{"formula": "monoclinic PdKCsI₂Cl₂", "sg": "P2/m", "xc": "DFT-r2SCAN", "harmonic mean of the directional hole effective masses [mₑ]": 1.473, "frequency of the highest optical mode at Γ in the computed cell [cm⁻¹]": 308.7}
{"formula": "monoclinic NbTa₂TiC₂", "sg": "Pm", "xc": "MACE-MPA-0 (machine-learned potential)", "frequency of the lowest Γ-point optical mode (negative values denote imaginary frequencies) [cm⁻¹]": 108.9}
{"formula": "Cu2ZnSnS2Se2", "sg": "Fmm2", "xc": "DFT-r2SCAN", "unit cell dimension a [Å]": 7.794, "b lattice parameter [Å]": 7.878, "c-axis length [Å]": 11.15, "crystal density [g/cc]": 5.173, "mean NN distance [Å]": 2.352, "mean Se–neighbor distance (4 nearest neighbors) [Å]": 2.466}
{"formula": "TaNbGe", "sg": "Fmmm", "case": "+2% uniaxial strain along [001], other dimensions held", "xc": "WC", "calculated bandgap energy [eV]": 0.0}
{"formula": "Pb2SnSTe2", "sg": "Imm2", "xc": "r²SCAN+rVV10", "average volume per atom [Å3/atom]": 31}
{"formula": "tetragonal Zn₂CdCaTe₄", "sg": "P-4m2", "xc": "DFT-PBEsol", "remark": "doubtful: the cell is unstable against strain in DFT", "C11 [GPa]": 63.26, "C12 [GPa]": 19.93, "C13 [GPa]": 34.59, "C33 [GPa]": 60.34, "C44 [GPa]": -10.42}
{"formula": "trigonal strontium zincate (SrZnO₂)", "sg": "P3₁21", "xc": "DFT-HSE06", "calculated bandgap energy [eV]": 3.9, "experiment": "SrZnO2 (Pnma): band gap = 3.95 eV (nanostructure, optical absorption edge)"}
{"formula": "orthorhombic Sn₂ZrC₃", "sg": "Imm2", "xc": "DFT-r2SCAN", "crystal density [g/cc]": 6.180, "mean NN distance [Å]": 2.194, "unit cell dimension a [Å]": 3.585, "b lattice parameter [Å]": 10.80, "c-axis length [Å]": 5.060, "avg. NN distance at the Sn site (4 neighbors) [Å]": 2.198}
{"formula": "monoclinic HgCdMn₂S₃Se", "sg": "Pm", "case": "on the lattice of Zn2CdHgS3Se", "xc": "DFT-HSE06", "remark": "without LO-TO splitting", "top zone-centre optical mode [cm⁻¹]": 320}
{"formula": "monoclinic CdPdMgBa", "sg": "Cm", "xc": "DFT-r2SCAN", "average volume per atom [Å3/atom]": 28}
{"formula": "tetragonal Ag₂Ca₂SeTeF₂", "sg": "P4mm", "xc": "rSCAN", "remark": "doubtful: it includes the strain energy of another functional's geometry", "ΔE_f [eV atom⁻¹]": -2.1}
{"formula": "tetragonal BaKOH", "sg": "P4/nmm", "xc": "revTPSS", "calculated bandgap energy [eV]": 1.3}
{"formula": "tetragonal AgLi₅Sb₂O₈", "sg": "P-4", "xc": "MACE-MPA-0 (machine-learned potential)", "average volume per atom [Å3/atom]": 12}
{"formula": "Ta2AlSn3", "sg": "Fmm2", "xc": "DFT-PBEsol", "mean density of states in a window of roughly ±0.4 eV centred on E_F [states/eV per atom]": 0.553, "Hill-averaged shear modulus G_H [GPa]": 48.76, "Young's modulus (Voigt–Reuss–Hill average) [GPa]": 124.3, "frequency of the highest optical mode at Γ in the computed cell [cm⁻¹]": 297.9, "ν_VRH": 0.275, "isotropic aggregate V_P [km s⁻¹]": 4.047}
{"formula": "tetragonal Al₂Ru", "sg": "I4/mmm", "case": "-1.5% uniaxial strain along [110]", "xc": "GAM", "average volume per atom [Å3/atom]": 14}
{"formula": "tetragonal SnZn₂AuBa", "sg": "I4mm", "xc": "SevenNet-l3i5 (machine-learned potential)", "remark": "without LO-TO splitting", "top zone-centre optical mode [cm⁻¹]": 126}
{"formula": "cubic Zr₃YN₄", "sg": "Pm-3m", "xc": "HSEsol", "mean density of states in a window of roughly ±0.2 eV centred on E_F [states/eV per atom]": 0.225}
{"formula": "tetragonal TlAg₂PO₄", "sg": "I-42m", "xc": "DFT-r2SCAN", "ΔE_f [eV atom⁻¹]": -1.4}
{"formula": "TaW2Ru", "sg": "F-43m", "xc": "DFT-r2SCAN", "electronic mean free path ℓ at 300 K [nm]": 3.242}
{"formula": "Al4P3Sb", "sg": "Amm2", "xc": "PET-OMAD-S (machine-learned potential)", "average lattice thermal conductivity at 300 K [W m-1 K-1]": 27.60, "directionally averaged lattice thermal conductivity at 300 K without isotope scattering [W m-1 K-1]": 27.93}
{"formula": "cubic CdZn₃Te₄", "sg": "P-43m", "xc": "bond-order (force field)", "average volume per atom [Å3/atom]": 29}
{"formula": "tetragonal V₈W₃Mn", "sg": "P-4m2", "xc": "SCAN", "remark": "doubtful: it includes the strain energy of another functional's geometry", "enthalpy of mixing ΔH_mix from the Fd-3m end members WV₂ and MnV₂ [meV atom⁻¹]": 24.05}
{"formula": "CaIrSn3", "sg": "I4mm", "xc": "DFT-PBEsol", "bulk modulus [GPa]": 78}
{"formula": "trigonal ZrCaP₂O₈", "sg": "P-3m1", "xc": "SCAN", "electron band mass [mₑ]": 0.76}
{"formula": "VRh2Ag", "sg": "Ama2", "xc": "DFT-r2SCAN", "ΔE_f [eV atom⁻¹]": -0.1}
{"formula": "Ge3Si6C", "sg": "Cm", "case": "+3% uniaxial strain along [001]", "xc": "GFN1-xTB (tight binding)", "elastic strain energy [meV atom⁻¹]": 8.106, "uniaxial stress (tension positive) [GPa]": 4.205}
{"formula": "monoclinic K₂N₂F", "sg": "C2/m", "xc": "DFT (LDA)", "mean density of states in a window of roughly ±0.4 eV centred on E_F [states/eV per atom]": 0.339}
{"formula": "monoclinic CH₂As₄", "sg": "Pm", "xc": "r²SCAN+D3(BJ)", "frequency of the lowest Γ-point optical mode (negative values denote imaginary frequencies) [cm⁻¹]": -87.73}
{"formula": "tetragonal AgCu₂Pd", "sg": "P4/mmm", "xc": "vdW-DF3-opt1", "ΔE_f [eV atom⁻¹]": 0.0}
{"formula": "tetragonal Co₂ZrSb₂", "sg": "I4/mmm", "xc": "SOGGA", "magnetization M [Bohr magnetons per atom]": 0.2}
{"formula": "BaTa2O6", "sg": "P4/mmm", "xc": "GAM", "ΔE_f [eV atom⁻¹]": -2.5}
{"formula": "trigonal BiBaPO₆", "sg": "P312", "xc": "MACE-MPA-0 (machine-learned potential)", "ΔE_f [eV atom⁻¹]": -1.9}